Computed values

Q: What does r2SCAN+rVV10 give for Ag substituting for Zr in Ruddlesden-Popper Ba2ZrO4 [I4/mmm] (1 in 5)?
A: The calculated largest spacing between adjacent energy levels near the Fermi level is 2.509 eV and the calculated energy separation between the highest filled and lowest empty states is 0.682 eV.

Task: estimate the r2SCANh result for B20 RuGe.
Answer: calculated largest spacing between adjacent energy levels near the Fermi level 0.608 eV and calculated energy separation between the highest filled and lowest empty states 0.608 eV
Experiment gives RuGe (P213) a band gap of 0.15 eV (B20 cubic, ceramic, electrical resistivity).

Task: estimate the DD-RSH-CAM result for the neutral In self-interstitial (In_{i}) in NaScIn2Cl6 [R3, rhombohedral] (30-atom cell) (remark: doubtful: the run may have ended in a false, metastable or unconverged electronic or spin state).
Answer: calculated largest spacing between adjacent energy levels near the Fermi level 1.576 eV, calculated energy separation between the highest filled and lowest empty states 0.000 eV, total spin magnetic moment of the cell 0.500 μB and maximum spin magnetic moment on a single atom 0.069 μB

Task: estimate the PBEsol result for a La-for-Ca substitution (LaCa) (4-fold site) in calcium hafnium oxide (CaHfO3) [Cmcm, orthorhombic] (1 in 8).
Answer: calculated largest spacing between adjacent energy levels near the Fermi level 3.989 eV and calculated energy separation between the highest filled and lowest empty states 0.000 eV

Q: What does HSE12s give for a Se-for-S substitution (SeS) (site 1 of 3) in La3MnGaS7 [P6_3, hexagonal] (1 in 14) (remark: not the ground state)?
A: The calculated largest spacing between adjacent energy levels near the Fermi level is 2.933 eV, the calculated energy separation between the highest filled and lowest empty states is 2.933 eV, the total spin magnetic moment of the cell is 10 μB and the maximum spin magnetic moment on a single atom is 4.587 μB.

Task: estimate the HSE06 result for Li5C9PO10 [Cm] (far pair).
Answer: calculated largest spacing between adjacent energy levels near the Fermi level 2.792 eV, calculated energy separation between the highest filled and lowest empty states 2.792 eV and pair association energy (negative favors association) -2.606 eV

Q: What does MS0 give for In3Ga4P7 [R3m, rhombohedral]?
A: The calculated largest spacing between adjacent energy levels near the Fermi level is 1.260 eV and the calculated energy separation between the highest filled and lowest empty states is 1.260 eV.

Task: estimate the r2SCAN+rVV10 result for BaSnF6 [Fm-3m].
Answer: calculated largest spacing between adjacent energy levels near the Fermi level 6.628 eV and calculated energy separation between the highest filled and lowest empty states 6.628 eV

Task: estimate the DD-RSH-CAM result for CdI2-type silicon(IV) sulfide.
Answer: calculated largest spacing between adjacent energy levels near the Fermi level 2.424 eV and calculated energy separation between the highest filled and lowest empty states 2.424 eV

Task: estimate the HSE06 result for K3Ta2FeO9 [P-3m1, trigonal].
Answer: calculated largest spacing between adjacent energy levels near the Fermi level 1.345 eV, calculated energy separation between the highest filled and lowest empty states 1.345 eV and maximum spin magnetic moment on a single atom 2.765 μB

Q: What does r2SCANh+SOC give for CdHg2Te3 [Pm]?
A: The calculated largest spacing between adjacent energy levels near the Fermi level is 0.209 eV and the calculated energy separation between the highest filled and lowest empty states is 0.209 eV.

Q: What does DD-RSH-CAM give for an Au-for-Mg substitution (AuMg) in Mg6SnO8 [Fm-3m, cubic] (1 in 24)?
A: The calculated largest spacing between adjacent energy levels near the Fermi level is 4.392 eV, the calculated energy separation between the highest filled and lowest empty states is 4.392 eV, the total spin magnetic moment of the cell is 1 μB and the maximum spin magnetic moment on a single atom is 0.592 μB.

Q: What does r2SCAN+rVV10 give for Cs7KCd4Pb4 [Cm, monoclinic] (close pair)?
A: The calculated largest spacing between adjacent energy levels near the Fermi level is 0.348 eV and the calculated energy separation between the highest filled and lowest empty states is 0.348 eV.

Q: What does HSE06 give for Al2TeSe4 [I4/m, tetragonal]?
A: The calculated largest spacing between adjacent energy levels near the Fermi level is 2.297 eV and the calculated energy separation between the highest filled and lowest empty states is 2.297 eV.

Task: estimate the HSE06 result for As substituting for P (site 4 of 7) in Al6BP7 [R3m] (1 in 21).
Answer: calculated largest spacing between adjacent energy levels near the Fermi level 1.830 eV and calculated energy separation between the highest filled and lowest empty states 1.830 eV

Task: estimate the HSE06 result for In3Ga2AlAs6 [P1, triclinic].
Answer: calculated largest spacing between adjacent energy levels near the Fermi level 0.902 eV and calculated energy separation between the highest filled and lowest empty states 0.902 eV

Q: What does MS-B86bl give for a Ta-for-vanadium substitution (Ta_{V}) in CsVN2 [Fd-3m, cubic] (1 in 8)?
A: The calculated largest spacing between adjacent energy levels near the Fermi level is 0.830 eV and the calculated energy separation between the highest filled and lowest empty states is 0.830 eV.

Q: What does GW (G0W0 from r2SCAN) give for Ag2HgGeSTe3 [Cm, monoclinic]?
A: The calculated largest spacing between adjacent energy levels near the Fermi level is 0.553 eV and the calculated energy separation between the highest filled and lowest empty states is 0.553 eV.

Task: estimate the HSE06 result for BaRuO4F [C2/m].
Answer: calculated largest spacing between adjacent energy levels near the Fermi level 2.322 eV, calculated energy separation between the highest filled and lowest empty states 0.106 eV and maximum spin magnetic moment on a single atom 0.485 μB

Task: estimate the HLE17 result for RbKAgP [Amm2].
Answer: calculated largest spacing between adjacent energy levels near the Fermi level 1.781 eV and calculated energy separation between the highest filled and lowest empty states 1.781 eV

Q: What does LDA give for chromium disulfide (CrS2) [R3m, rhombohedral]?
A: The calculated largest spacing between adjacent energy levels near the Fermi level is 0.426 eV and the calculated energy separation between the highest filled and lowest empty states is 0.426 eV.

Q: What does HSE06+D3(BJ) give for In5Ga3Te2Se6 [P1]?
A: The calculated largest spacing between adjacent energy levels near the Fermi level is 1.238 eV and the calculated energy separation between the highest filled and lowest empty states is 1.238 eV.

Task: estimate the PBEsol+D3(BJ) result for Ga2Al2P3Sb [Pm, monoclinic].
Answer: calculated largest spacing between adjacent energy levels near the Fermi level 0.517 eV and calculated energy separation between the highest filled and lowest empty states 0.517 eV

Q: What does r2SCAN+rVV10 give for a Cl-for-Br substitution (ClBr) (site 2 of 4) in AlBr4 [P-1, triclinic] (12.5% Cl)?
A: The calculated largest spacing between adjacent energy levels near the Fermi level is 2.509 eV and the calculated energy separation between the highest filled and lowest empty states is 2.509 eV.

Q: What does DD-PBE0 give for a Pd-for-Al substitution (PdAl) in orthorhombic yttrium monoaluminate (25% Pd) (remark: doubtful)?
A: The calculated largest spacing between adjacent energy levels near the Fermi level is 3.479 eV.

Task: estimate the r2SCAN result for As substituting for Zn (site 2 of 2) in 4H-ZnS [P63mc] (1 in 16).
Answer: calculated largest spacing between adjacent energy levels near the Fermi level 1.160 eV and calculated energy separation between the highest filled and lowest empty states 0.000 eV
Experimentally, undoped ZnS (4H, P63mc) has a band gap of 3.85 eV.

Q: What does HSE06 give for a neutral vacant S site (VS) (site 1 of 5) in Pb3Zn2S5 [Cm, monoclinic] (30-atom cell)?
A: The calculated largest spacing between adjacent energy levels near the Fermi level is 1.152 eV and the calculated energy separation between the highest filled and lowest empty states is 0.000 eV.

Task: estimate the HSE06 result for a Cd-for-vanadium substitution (Cd_{V}) in monazite-type lanthanum orthovanadate (1 in 4).
Answer: calculated largest spacing between adjacent energy levels near the Fermi level 2.414 eV, calculated energy separation between the highest filled and lowest empty states 2.414 eV, total spin magnetic moment of the cell 3 μB and maximum spin magnetic moment on a single atom 1.102 μB
Measurements on undoped LaVO4 (monoclinic monazite, P21/c) find a band gap of 3.4 eV (powder, 300 K, diffuse reflectance).

Q: What does HISS give for P substituting for O (next to 4 Ca and 2 Sr) in SrCa4O5 [C2/m] (1 in 15)?
A: The calculated largest spacing between adjacent energy levels near the Fermi level is 1.986 eV, the calculated energy separation between the highest filled and lowest empty states is 1.854 eV, the total spin magnetic moment of the cell is 1 μB and the maximum spin magnetic moment on a single atom is 0.584 μB.

Q: What does HSE06+D3(BJ) give for an Ir-for-Si substitution (IrSi) (site 2 of 2) in silicon(IV) selenide (SiSe2) [P2_1/c, monoclinic] (1 in 8) (remark: doubtful: this method may have relaxed the cell to another structure than the given one)?
A: The calculated largest spacing between adjacent energy levels near the Fermi level is 0.733 eV and the calculated energy separation between the highest filled and lowest empty states is 0.000 eV.
In experiments on undoped SiSe2 (phase not stated), the band gap is 2.4 eV.

Task: estimate the PBE0 result for α-yttrium sulfide fluoride [P4/nmm, tetragonal].
Answer: calculated largest spacing between adjacent energy levels near the Fermi level 2.949 eV and calculated energy separation between the highest filled and lowest empty states 2.949 eV

Q: What does HSE06 give for a Sn-for-P substitution (SnP) (site 3 of 3) in In6GaP7 [R3, rhombohedral] (1 in 14)?
A: The calculated largest spacing between adjacent energy levels near the Fermi level is 1.054 eV and the calculated energy separation between the highest filled and lowest empty states is 0.000 eV.